Computed values

Compound  Symmetry  System  measured  Method  Remark  Result
hexagonal Hf4Ta2ReC3N2  No. 194  (10-12)-oriented surface  -  r2SCAN  -  WF 4.27 eV
cubic Li2LaCu3Ru2O12  No. 201  -  -  r²SCAN+U  the magnetic order is undecided  largest atom-resolved magnetic moment 0.98 μ_B; magnetization 0.17 T; absolute spin polarisation at the Fermi level 98 %; energy of the lowest non-ferromagnetic order relative to the ferromagnetic state -38 meV per magnetic atom
BaTi3N4  P4/nmm  -  -  r2SCAN  -  magnetic moment per atom 0.00 μ_B/atom
Ni3AlSn  P-3m1  -  -  r2SCAN  -  magnetic moment per atom 0.00 μ_B/atom
monoclinic Pb2TiO3  No. 8  -  -  r²SCAN+U+rVV10  -  volumetric mass density 8.98 g/cm3; ΔE vs. competing phases 31 meV per atom; N(E_F) 0.10 per eV per atom
tetragonal MoPd5Te  No. 123  -  -  r2SCAN  -  volumetric mass density 10.36 g/cm3; ΔE vs. competing phases 137 meV per atom; cohesive energy 4.12 eV/atom; N(E_F) 0.84 per eV per atom
orthorhombic Fe2Se3  No. 59  (011)-oriented surface  -  r2SCAN  -  surface energy γ 0.25 J/m^2
MnVO3  Cc  -  -  r²SCAN+U  -  energy of the lowest non-altermagnetic order relative to the lowest altermagnetic order -5.0 meV per magnetic atom
monoclinic Bi2NiHfO6  No. 11  -  -  r²SCAN+U+rVV10  -  largest atom-resolved magnetic moment 1.71 μ_B; magnetization 0.00 T; energy of the lowest non-ferromagnetic order relative to the ferromagnetic state -16 meV per magnetic atom
NaNiVF7  Imma  -  -  r²SCAN+U  -  volume per atom 14.0 Å³ per atom
Ti3V2O8  P42/nnm  -  -  r²SCAN+U  -  largest atom-resolved magnetic moment 1.88 μ_B; magnetization 0.00 T; energy of the lowest non-ferromagnetic order relative to the ferromagnetic state -161 meV per magnetic atom
orthorhombic VSi2  No. 63  -  VSi2 (C40, P6222): density = 4.63 g/cm³  r2SCAN  -  volumetric mass density 4.60 g/cm3; cohesive energy 4.94 eV/atom; N(E_F) 0.454 per eV per atom
monoclinic Sr2Ge2Si  No. 11  -  -  r2SCAN  -  volumetric mass density 4.43 g/cm3; ΔE vs. competing phases 26 meV per atom; cohesive energy 3.76 eV/atom; N(E_F) 0.22 per eV per atom
orthorhombic Mn3ReN4  No. 23  -  -  r2SCAN  the magnetic order is undecided  largest atom-resolved magnetic moment 3.56 μ_B; magnetization 0.00 T; absolute spin polarisation at the Fermi level 0.00 %; energy of the lowest non-ferromagnetic order relative to the ferromagnetic state -304 meV per magnetic atom
monoclinic Mg2MnVO4  No. 10  -  -  r2SCAN  -  volume per atom 9.8 Å³ per atom
triclinic GaSiAsO5  No. 1  -  -  r²SCAN+rVV10  -  E_form -2.19 eV/atom
monoclinic Ga3ZrO6  No. 12  -  -  r2SCAN  -  calculated minimum vertical gap between the valence and conduction bands 3.13 eV
monoclinic Sc2S5  No. 15  -  -  r²SCAN+rVV10  -  volume per atom 19.1 Å³ per atom
monoclinic ReN2  No. 12  -  -  r2SCAN  -  volumetric mass density 13.10 g/cm3; ΔE vs. competing phases 109 meV per atom; cohesive energy 5.65 eV/atom; N(E_F) 0.19 per eV per atom
cubic Mo3Fe  No. 223  -  -  r2SCAN  -  lowest Γ-point optical vibrational wavenumber 143 1/cm; ω_max(Γ) without LO-TO splitting 294 1/cm
trigonal CoGaNbS4  No. 164  -  -  r²SCAN+rVV10  -  E_form -0.80 eV/atom
orthorhombic Y2GaP3  No. 44  -  -  r²SCAN+rVV10  -  volumetric mass density 4.28 g/cm3; ΔE vs. competing phases 33 meV per atom; cohesive energy 5.12 eV/atom; N(E_F) 0.06 per eV per atom
monoclinic TiSn3O5  No. 11  -  -  r²SCAN+rVV10  -  volume per atom 15.5 Å³ per atom
tetragonal HfMo2  No. 139  -  HfMo2 (phase not stated): density = 11.5 g/cm³ (approximate)  r2SCAN  -  volumetric mass density 11.87 g/cm3; cohesive energy 5.99 eV/atom; N(E_F) 0.618 per eV per atom
orthorhombic CuRuO3  No. 65  -  -  r2SCAN  -  E_form -0.93 eV/atom
triclinic NbPTe3Se  No. 2  -  -  r²SCAN+rVV10  -  E_form -0.38 eV/atom
monoclinic Hf2SiN4  No. 14  -  -  r2SCAN  -  volumetric mass density 9.64 g/cm3; ΔE vs. competing phases 138 meV per atom; cohesive energy 6.76 eV/atom
Y2PtAs2  Ibam  -  -  r2SCAN  -  volume per atom 22.8 Å³ per atom
B1 SrTe  -  -  -  r2SCAN  -  volume per atom 37.7 Å³ per atom
KCo(CO3)2  R-3  -  -  r²SCAN+U  -  magnetic moment per atom 0.00 μ_B/atom
monoclinic InMoN2  No. 12  -  -  r2SCAN  -  volumetric mass density 7.50 g/cm3; ΔE vs. competing phases 107 meV per atom; cohesive energy 4.66 eV/atom; N(E_F) 0.17 per eV per atom
hexagonal MgO  No. 194  -  MgO (Fm-3m): volume = 9.34 Å³/atom (diffraction)  r²SCAN+rVV10  -  volume per atom 9.3 Å³ per atom